With HSE06+D3, we obtain for a 2D slab of alpha-zirconium diiodide (P21/m, #11) (2 layers) a computed band gap of 0.8 eV. In the lab, bulk ZrI2 (α (β-MoTe2 type), P21/m) shows a band gap of 0.1 eV (approximate, electrical). With r2SCAN meta-GGA, we obtain for the YAgSSe(10-11) surface (R-3m, #166) (11.2 Å film) a computed band gap of 1.7 eV. With HSE06 hybrid DFT, we obtain for the CoNi2Se4(010) surface (C2/m, #12) (9.0 Å film) a computed band gap of 0.0 eV. Calculations on a sheet of Sn2O3 (R-3) (2 layers) with SOGGA yield a computed band gap of 2.7 eV. With HSE06 hybrid DFT, we obtain for a (010)-oriented film of Y3Si (about 14 Å thick, with Lu for the outermost Y) a computed band gap of 0.0 eV. Calculations on the Li4OBr2(100) surface (I4/mmm, #139) (7.8 Å film) with DFT (PBEsol) yield a computed band gap of 4.0 eV. Calculations on a (110)-oriented film of MgTiZn2 (about 9 Å thick, with Cd for the outermost Mg) with HSE06 hybrid DFT yield a computed band gap of 0.0 eV. With HSE06 hybrid DFT, we obtain for the TiNb(110) surface (P4/mmm, #123) (14.5 Å film) a computed band gap of 0.0 eV. With vdW-DF-cx, we obtain for IrCoNi2Al4 (I4mm) a computed band gap of 0.0 eV. With HSE06 hybrid DFT, we obtain for a (001)-oriented film of calcium peroxide (about 14 Å thick, with Ba for the outermost Ca) a computed band gap of 1.6 eV. With HSE12, we obtain for the (010) surface of CsRbPdSe2 (Imm2) (11.4 Å film) a computed band gap of 1.3 eV. With HISS, we obtain for the Ca2BN2F(001) surface (Pnma, #62) (9.9 Å film) a computed band gap of 4.0 eV. Calculations on La6BiSbO6 (Cm, #8) with HSE06 hybrid DFT yield a computed band gap of 1.2 eV. With HSE06+D3(BJ), we obtain for Al4S4TeSe (Cm, #8) a computed band gap of 1.6 eV. With TASK, we obtain for CaMgP2Te3Se3 (P1) a computed band gap of 2.3 eV. With HSE06 hybrid DFT, we obtain for the La2Y2Ge2O(100) surface (I4/mmm, #139) (4.5 Å film) a computed band gap of 0.0 eV. Calculations on the MoIr(110) surface (P4/mmm, #123) (5.8 Å film) with r2SCAN meta-GGA yield a computed band gap of 0.0 eV. When bulk MoIr (Pmma) is measured, the band gap is 0 eV (a metal, no gap). With r2SCAN meta-GGA, we obtain for the AgCuAl3(110) surface (I4mm, #107) (11.9 Å film) a computed band gap of 0.0 eV. With HSE06 hybrid DFT, we obtain for the LuTlS2(11-20) surface (R-3m, #166) (5.8 Å film) a computed band gap of 1.9 eV. Calculations on plutonium sesquioxide (P-3m1, #164) with HSE06 hybrid DFT (remark: doubtful) yield a computed band gap of 0.0 eV. Calculations on Tl2CdGeS4 (I-42m, #121) with HSE06 hybrid DFT yield a computed band gap of 1.6 eV. Calculations on the Pb4CdS5(001) surface (I4/m, #87) (5.9 Å film) with HSE06 hybrid DFT yield a computed band gap of 2.5 eV. Calculations on the In2Al3As5(010) surface (Cm, #8) (8.3 Å film) with HSE06 hybrid DFT yield a computed band gap of 1.8 eV. With HSEsol, we obtain for LaRuPbSi (P21/m) a computed band gap of 0.0 eV. Calculations on CoSiGe (P4/nmm, #129) with LAK yield a computed band gap of 0.0 eV. Calculations on zirconium tungstate (P-3m1, #164) with r²SCAN+D3(BJ) (remark: doubtful: it relaxed to a cell whose proportions differ from the given one's by over 8%) yield a computed band gap of 4.0 eV. In experiments on ZrW2O8 (P213), the band gap is 4.0 eV. With rev-vdW-DF2, we obtain for a sheet of Zr2TaSe5Te (Cm) (1 layer) a computed band gap of 0.0 eV. Calculations on the (110) surface of Sc5MnCu4 (P4/mmm) (4.5 Å film) with r2SCAN meta-GGA yield a computed band gap of 0.0 eV. Calculations on the copper aluminum diselenide(11-20) surface (R3m, #160) (11.9 Å film) with HSEsol yield a computed band gap of 1.4 eV. Measurements on bulk CuAlSe2 (I-42d) find a band gap of 2.67 eV (295 K). With HSEsol, we obtain for VAu3 (Pm-3m, #221) a computed band gap of 0.0 eV. Calculations on the CaCu4Zn4(100) surface (I4/m, #87) (8.2 Å film) with HSE06 hybrid DFT yield a computed band gap of 0.0 eV. With r2SCAN meta-GGA, we obtain for the wurtzite cadmium oxide(11-20) surface (14.5 Å film) a computed band gap of 0.6 eV. Measurements on bulk CdO (phase not stated) find a band gap of 0.84 eV (indirect).